Simulation summary

ordered Sn0.25Ge0.125Si0.625 [P3m1, No. 156] (+1.6% biaxial strain in the (0001) plane) was studied in DFT-PBEsol, where its mean atomic volume equals 24.3 A^3/atom.
Within r2SCAN+D3(BJ)-ATM, CsRbSeZn [F-43m, No. 216] is found to have a mean atomic volume of 36.4 A^3/atom.
MgSSe2TeZn3 [Pmm2, No. 25] was studied in DFT-PBEsol, where its mean atomic volume equals 23.7 A^3/atom.
Be3CdSeTe3 [R3m, No. 160] was studied in GFN1-xTB (tight binding), where its mean atomic volume equals 23.3 A^3/atom.
Within DFT-PBEsol, CrRh2 [P63/mmc, No. 194] (+2% biaxial strain in the (11-20) plane) is found to have a mean atomic volume of 13.2 A^3/atom.
Experiment gives Ni3Ta (I4/mmm) a volume of 12.26 Å³/atom (diffraction). Within r2SCAN+SOC, tetragonal Ni3Ta is found to have a mean atomic volume of 12.0 A^3/atom.
NaRhSSe [R3m, No. 160] was studied in DFT (LDA), where its mean atomic volume equals 18.4 A^3/atom.
C5N4 [R3c, No. 161] was studied in r2SCAN+D4, where its mean atomic volume equals 14.2 A^3/atom.
GeHf2O8Pb [Cmmm, No. 65] was studied in DFT-r2SCAN, where its mean atomic volume equals 12.0 A^3/atom.
Cu5Ta [P4/mmm, No. 123] was studied in DFT-PBEsol, where its mean atomic volume equals 12.4 A^3/atom.
GePdRhZn [P4mm, No. 99] was studied in BEEF-vdW, where its mean atomic volume equals 14.9 A^3/atom.
Pb4Cd2Se5Te [P-3m1] (-0.75% biaxial strain in the (0001) plane) was studied in DFT-r2SCAN, where its mean atomic volume equals 27.8 A^3/atom.
Measurements on Ag3O4P (P-43n) find a volume of 13.68 Å³/atom (diffraction). Ag3O4P [I-42m, No. 121] was studied in DFT (LDA), where its mean atomic volume equals 13.4 A^3/atom.
Al3Co2Ru [P4/mmm, No. 123] was studied in MACE-MPA-0 (machine-learned potential), where its mean atomic volume equals 12.3 A^3/atom.